Calculated properties

compound	symmetry	case	theory	remark	result	observed
CeRuAl	Pnma	(101) surface	r²SCAN	-	E_surf 1.4 J/m²	-
Ir16SnSi15	Cm	-	r²SCAN	-	atomic volume 14 Å^3/atom	-
Mg₂In₂S₅	P3m1	-	HSE06	-	calculated direct gap Eg^dir 1.56 eV	-
Sc₃InN₂(0001)	P6₃/mmc	-	r²SCAN	on the Sc side of (0001), nearest to Sc	dissociative adsorption barrier of gas-phase H₂ (r2SCAN) 0.18 eV; ETS(H₂ dissociation, r²SCAN) 0.18 eV	-
CuGe₁₂Si₁₆P₃	P1	-	the study of doping limits (r2SCAN, against HSE06's band edges)	-	n-type dopability limit below the conduction-band minimum (CBM) 1.09 eV; E_pin(p-type) − E_VBM 0.38 eV	-
Ti₆C₂N	C2/m	-	r²SCAN	-	shear modulus G 62 GPa; elastic modulus 164 GPa	-
V4GaC3	P63/mmc	interstitial O	r²SCAN	-	Eb of one added O atom 1.82 eV; relaxation volume of one O interstitial 4.6 Å3; net spin moment change of the simulation cell after inserting one oxygen atom 0.00 μ_B	-
Na₂Cu₅Si₄O₁₄	P-1	-	r²SCAN	-	formation energy per atom -2.0 eV atom⁻¹	-
CaMnC(001)	P4/nmm	-	RPBE	on (001), next to C and Ca	final-state energy EFS for N₂ dissociation (adjacent fragments, RPBE) -2.58 eV	-
La₃Sn(221)	Pm-3m	-	r²SCAN	-	NH₃ adsorption energy ΔE_ads in the molecular state from r2SCAN -0.83 eV	-
Hf₄AlC₂N	P6₃mc	-	r²SCAN	-	shear modulus G 139 GPa; elastic modulus 335 GPa	-
In₃Al₅O₁₂	Ia-3d	-	HSE06 (on a learned potential's structures, which DFT didn't relax again where its forces were small, with any size correction from that potential's own relaxations, and in HSE06's lattice)	here with no correction for the supercell's size	Em(V_O) for 3D percolation (HSE06) 0.95 eV	-
W₂Si	Fddd	-	r²SCAN	-	formation energy per atom -0.2 eV atom⁻¹	-
Y₅Sb₄Te	Immm	-	r²SCAN	-	calculated density 5.90 g/cm^3; energy relative to competing phases 4 meV per atom; atomization energy per atom 4.77 eV atom⁻¹; Fermi-level density of states 0.21 per eV per atom	-
HfSe₂S	P2₁/m	-	r2SCAN+D4	-	energy barrier for interlayer sliding 2.17 meV/Å^2	-
cesium oxotetrafluorovanadate(V)	Pnma	(011)-oriented surface	r²SCAN	-	E_surf 0.2 J/m²	-
Si₂Se	P2/c	-	HSE06	-	calculated band-gap energy 0.9 eV	-
ZrTi₂Ge	Cmcm	-	r²SCAN	-	net magnetization 0.0 Bohr magnetons per atom	-
Th₅Pb₃Ge(10-10)	P6₃/mcm	-	the study of adsorption in HSE06 (starting from r2SCAN's structures)	-	adsorption energy E_ads of H at the HSE06 level -0.80 eV; adsorption energy E_ads of S at the HSE06 level -2.92 eV; hydrogen adsorption energy minus sulfur adsorption energy with the HSE06 hybrid functional 2.12 eV	-
Sr₁₆Sc₃₁SbO₆₄	Cm	-	HSE06	-	calculated band-gap energy 2.9 eV	-
trivanadium heptoxide	C2/c	-	r2SCAN+U	-	shear modulus G 50 GPa; elastic modulus 125 GPa	-
Ir₂Si(013)	Pnma	-	learned potential, on a structure that it relaxed and DFT didn't	-	oxygen adsorption energy predicted by a machine-learning interatomic potential on a structure optimised by the potential rather than by DFT -0.06 eV	-
Zn₁₅RuO₁₆	P1	-	r²SCAN	-	shear modulus G 39 GPa; elastic modulus 107 GPa	-
NaPrTe2	R-3m	-	r2SCAN+rVV10	-	atomic volume 34 Å^3/atom	NaPrTe2 (Fd-3m): volume = 33.19 Å³/atom (diffraction)
CaHf₄N₆	C2/m	-	HSE06	-	calculated direct gap Eg^dir 2.15 eV; calculated band gap including spin-orbit coupling 1.72 eV	-
Fe₃GaSi₂	P6/mmm	-	r²SCAN	-	atomic volume 13 Å^3/atom	-
Ca2Ag3Ga	Cm	-	r²SCAN	-	crystal elongation from the Wulff construction 1.12; flatness of the minimum-surface-energy crystal shape 1.13; average surface energy of the equilibrium crystal shape 0.794 J/m²; E_form (5 nm NP) -0.206 eV atom⁻¹; equilibrium morphology sphericity 0.94	-
Mg₂P₂Se₆	R-3	-	r2SCAN+rVV10	-	calculated density 4.07 g/cm^3; energy relative to competing phases -92 meV per atom; atomization energy per atom 3.42 eV atom⁻¹	-
Heusler Cu2TiIn	Fm-3m	(210) surface	r²SCAN	-	work function φ 4.2 eV	-
cadmium tin nitride	Pmc2₁	-	HSE06	-	calculated band-gap energy 0.5 eV	-
Y₃C	R-3m	-	vdW-DF3-opt2	-	atomic volume 25 Å^3/atom	-
DyRh3Si2	P6/mmm	-	r²SCAN	-	atomic volume 16 Å^3/atom	volume = 15.38 Å³/atom (diffraction)